{"compound": "Ti2GaAl", "space_group": "Cmmm", "system": "-0.75% uniaxial strain along [010]", "method": "PBE", "frequency of the lowest Γ-point optical mode (negative values denote imaginary frequencies) [cm⁻¹]": 119.0}
{"compound": "Ta₂Nb₂CN₃", "space_group": "No. 8", "method": "LAK", "remark": "doubtful: it includes the strain energy of another functional's geometry", "formation energy [eV per atom]": -0.66}
{"compound": "BiRuO₃", "space_group": "No. 161", "system": "uniaxial strain ∥ [0001]: +0.75%", "method": "WC", "near-Fermi-level density of states (DOS, window half-width ≈ 0.2 eV) [states/eV per atom]": 0.707}
{"compound": "Ni3Si5P", "space_group": "P3m1", "method": "PBEsol", "near-Fermi-level density of states (DOS, window half-width ≈ 0.2 eV) [states/eV per atom]": 0.313}
{"compound": "thallium triiodide", "space_group": "No. 139", "method": "vdW-DF", "formation energy [eV per atom]": -0.69}
{"compound": "AlInSb₂", "space_group": "No. 115", "system": "uniaxial strain ∥ [001]: +1.5%", "method": "PET-OMAD-S (machine-learned potential)", "frequency of the lowest Γ-point optical mode (negative values denote imaginary frequencies) [cm⁻¹]": 52.63}
{"compound": "BiSbTe3", "system": "sheet", "method": "PET-MAD-S 1.6+D3(BJ) (machine-learned potential)", "frequency of the lowest Γ-point optical mode (negative values denote imaginary frequencies) [cm⁻¹]": 41.62}
{"compound": "Si₃Ge₂Sn", "space_group": "No. 44", "system": "biaxial ε∥ = -2.4%, (001) plane", "method": "r2SCAN", "total energy per atom referenced to zero strain [meV per atom]": 12.84, "mean in-plane normal stress in the tension-positive convention [GPa]": -3.752}
{"compound": "HgZn₄S₃Se₂", "space_group": "No. 8", "method": "Stillinger-Weber (force field)", "V/N [Å^3/atom]": 22.0}
{"compound": "TiNb4VN6", "space_group": "P3m1", "method": "PBEsol", "formation energy [eV per atom]": -1.32}
{"compound": "W₄GeSi₇", "space_group": "No. 38", "system": "at 2 gigapascals", "method": "r2SCAN", "a-axis length [Å]": 9.099, "lattice parameter b [Å]": 4.548, "length of lattice vector c [Å]": 7.830, "ρ_calc [g/cc]": 10.30, "average nearest-neighbor distance ⟨dNN⟩ [Å]": 2.588, "smallest first-neighbour distance of silicon [Å]": 2.575}
{"compound": "CaMgNb₂P₄", "space_group": "No. 123", "system": "lattice fixed to that of CaMgTi₂P₄", "method": "PBE", "K0 [GPa]": 110}
{"compound": "AgCu₃O₂", "space_group": "No. 166", "method": "vdW-DF-cx", "CBM effective mass [m_e]": 0.78}
{"compound": "SnSiO₄", "space_group": "No. 65", "method": "PBEsol+U", "theoretical lowest direct band-gap energy E_dir [eV]": 1.708}
{"compound": "hafnium silicon telluride", "system": "nanosheet, +2% in-plane biaxial strain", "method": "SevenNet-0 (machine-learned potential)", "remark": "without LO-TO splitting", "highest phonon wavenumber at q = 0 (without LO–TO splitting) [cm⁻¹]": 278}
{"compound": "Mg5Zn2O7", "space_group": "R-3m", "method": "PBEsol", "frequency of the lowest Γ-point optical mode (negative values denote imaginary frequencies) [cm⁻¹]": 78.56}
{"compound": "Cd₂HgS₂Se", "space_group": "No. 156", "system": "biaxial ε∥ = -0.8%, (0001) plane", "method": "optB86b-vdW", "total energy per atom referenced to zero strain [meV per atom]": 0.913, "mean in-plane normal stress in the tension-positive convention [GPa]": -0.644}
{"compound": "defect chalcopyrite cadmium gallium selenide", "space_group": "No. 82", "system": "biaxial ε∥ = +1.5%, (110) plane", "experiment": "unstrained CdGa2Se4 (I-4): volume = 25.28 Å³/atom (diffraction)", "method": "PBE", "V/N [Å^3/atom]": 27.6}
{"compound": "Al4PAs3", "space_group": "Pmm2", "system": "on the lattice of Ga4PAs3", "method": "PBEsol", "Voigt–Reuss–Hill shear modulus [GPa]": 41.05, "Young's modulus (Voigt–Reuss–Hill average) [GPa]": 105.2, "Poisson's ratio (Voigt–Reuss–Hill average)": 0.281, "longitudinal sound velocity vl (polycrystalline) [km/s]": 6.268, "shear sound speed (polycrystalline) [km/s]": 3.458}
{"compound": "Ge₅SiN₈", "space_group": "No. 82", "system": "biaxial ε∥ = -1.2%, (001) plane", "method": "PBEsol", "remark": "doubtful", "directional harmonic mean hole mass ⟨1/mh*⟩⁻¹ [m_e]": 1.415}
{"compound": "CrFeO₃", "space_group": "No. 155", "system": "biaxial ε∥ = +0.75%, (11-20) plane", "method": "PET-OMat-S (machine-learned potential)", "V/N [Å^3/atom]": 10.5}
{"compound": "rock-salt bismuth monoselenide", "experiment": "volume = 26.87 Å³/atom (diffraction)", "method": "vdW-DF-C09", "V/N [Å^3/atom]": 28.9}
{"compound": "CrReO₆", "space_group": "No. 123", "system": "at 2.5 gigapascals", "method": "PBE", "DOS at the Fermi level [states/eV per atom]": 0.310}
{"compound": "Pt", "space_group": "Fm-3m", "experiment": "shear modulus = 62.2 GPa, Young's modulus = 169 GPa (resonance), C11 = 347 GPa (fcc), C12 = 254 GPa (extrapolated to 0 K)", "method": "PBE", "near-Fermi-level density of states (DOS, window half-width ≈ 0.2 eV) [states/eV per atom]": 1.901, "Fermi velocity averaged over the Fermi surface [10⁵ m/s]": 4.000, "Voigt–Reuss–Hill shear modulus [GPa]": 51.41, "Young's modulus (Voigt–Reuss–Hill average) [GPa]": 144.1, "elastic stiffness constant C11 [GPa]": 284.6, "elastic stiffness constant C12 [GPa]": 222.0}